DFT results

With SevenNet-0+D3(BJ) (machine-learned potential), we obtain for ordered Ga0.75Al0.25N (#215) ([111] axis strained uniaxially by -1%) a ΔE vs. the undeformed cell of 1.176 meV per atom and a stress along the uniaxial loading direction (positive for tension) of -3.363 GPa. Calculations on ordered In0.75Ga0.25Se0.75S0.25 (#156) with LDA yield a formation energy per atom of -0.53 eV per atom. With r2SCAN+D3(BJ), we obtain for ordered Sn3P0.5As1.5 (#166) a calculated electronic band gap of 0.00 eV. Calculations on orthorhombic FeSe (Cmme) (+1.5% biaxial strain in the (001) plane) with rVV10 yield a mean atomic volume of 19.7 Å³/atom. Measurements on unstrained FeSe (P4/nmm) find a volume of 19.65 Å³/atom (293 K, diffraction). With PBE, we obtain for AlN (#225) (remark: without LO-TO splitting) a highest optical phonon frequency at Γ of 442 1/cm. Experimentally, AlN (F-43m) has a highest zone-centre phonon of 646 cm⁻¹ (film, infrared spectroscopic ellipsometry). Calculations on Al2NP (#156) with PBE+D4 yield a mean atomic volume of 13.5 Å³/atom. With PBE, we obtain for Er2Ni17B3 (#166) a cell length a of 8.563 Å and a c lattice constant of 12.22 Å. With LDA, we obtain for Ru2Nb3N5 (#166) (pressure: 12 GPa) a calculated electronic band gap of 0.00 eV. With PBE, we obtain for Tb2Zr2Co3P8 (#115) a formation energy per atom of -0.99 eV per atom. With LDA, we obtain for ZnSiSb2 (#160) a density of states N(E) averaged over approximately E_F ± 0.2 eV of 0.233 states/eV per atom and a mean Fermi speed of 4.635 10⁵ m/s. With r²SCAN, we obtain for AlB2-type HoB2 (+2% (0001) biaxial strain) a magnetic moment of 1.33 μ_B/atom. In experiments on HoB2 (P6/mmm), the net moment is 3 μB/atom (in a field of 5 T, at 2 K, by magnetisation, on a single crystal). With PBE, we obtain for ordered ZnS0.5Se0.5 (#166) a density of states N(E) averaged over approximately E_F ± 0.2 eV of 0.215 states/eV per atom and a mean Fermi speed of 3.855 10⁵ m/s. Calculations on MnS (R-3m) (-1.5% biaxial strain in the (10-10) plane) with PBEsol yield a cell length a of 3.591 Å, a c lattice constant of 8.522 Å, a ρ_calc of 4.616 g/cm^3, an average nearest-neighbor distance of 2.495 Å, a min. S–1NN distance of 2.495 Å and a largest S–ligand distance in the first coordination shell of 2.516 Å. Experiment gives unstrained MnS (alabandite, cubic, Fm-3m) a density of 4.054 g/cm³ (298 K). With r²SCAN, we obtain for marcasite-type OsP2 (#58) (remark: doubtful) a static ε_r of 27.4. With r²SCAN, we obtain for BaNi2AsSb (#107) ([001] axis strained uniaxially by +3%) a density of states N(E) averaged over approximately E_F ± 0.2 eV of 0.680 states/eV per atom. With PBEsol, we obtain for SnGe3O8 (Immm) (-1.2% uniaxial strain along [010]) a mean atomic volume of 10.0 Å³/atom. Calculations on PdNiAg2 (#47) (+1.6% (010) biaxial strain) with PBEsol yield a density of states N(E) averaged over approximately E_F ± 0.2 eV of 1.004 states/eV per atom, a spin polarisation near the Fermi level of -59.61 %, a largest single-site spin moment (m_max) of 0.432 μ_B, a ΔE vs. the undeformed cell of 1.822 meV per atom and a mean biaxial stress (tension positive) of 1.144 GPa. Calculations on tetragonal GeO2 with r²SCAN yield a ρ_calc of 6.223 g/cm^3, an average nearest-neighbor distance of 1.877 Å, a cell length a of 4.411 Å, a c lattice constant of 2.870 Å and an average of the 6 shortest interatomic distances from the Ge site of 1.888 Å. As measured, it has a density of 6.239 g/cm³ (tetragonal, 298 K) and a = 4.396, c = 2.863 Å (tetragonal). With SCAN, we obtain for Fe2Mn3Ni3 (#115) (lattice parameters set to Fe2Pt3Ni3 values) a magnetic moment of 2.39 μ_B/atom. With PET-MAD-S 1.6 (machine-learned potential), we obtain for Cd4HgTe5 (P3m1) an elastic stiffness constant C44 of 11.11 GPa, a Poisson's ratio from the Hill-averaged bulk and shear moduli of 0.343, a longitudinal sound velocity v_l (polycrystalline) of 3.045 km/s, a transverse wave speed c_T in a polycrystalline solid of 1.489 km/s and an elastic Debye temperature θ_D of 151.8 K. With revPBE, we obtain for cubic CsO4Cl (#216) (+1.2% (111) biaxial strain) a ΔE vs. the undeformed cell of 0.294 meV per atom and a mean biaxial stress (tension positive) of 0.166 GPa. Calculations on RuIr2TaO8 (Cmm2) with PET-OMat-S (machine-learned potential) yield a bulk modulus B_0 of 243 GPa. With MACE-MPA-0+D3(BJ) (machine-learned potential), we obtain for Cs2CdS2O6 (#166) a mean atomic volume of 18.3 Å³/atom. With PBE, we obtain for α-LiAlO2 (R-3m) (-2.4% biaxial strain in the (0001) plane) a ΔE vs. the undeformed cell of 14.90 meV per atom and a mean biaxial stress (tension positive) of -12.61 GPa.